double perovskite strontium nickel tungstate (I4/m, no. 87) by GGA-PBEsol => V/N 12 Å³/atom [experiment: volume 12.22 Å³/atom (diffraction)]
GaCoRhTi (F4̄3m, no. 216) by GGA-PBEsol (remark: not the ground state) => V/N 13 Å³/atom
potassium cyanide (R3m, no. 160), under an applied pressure of 5 GPa by HSE => V/N 17 Å³/atom
Cu₄CaSbAs (Cmmm, no. 65), under an applied pressure of 3 GPa by r²SCAN => DOS within ~0.4 eV of EF 0.212 states/eV per atom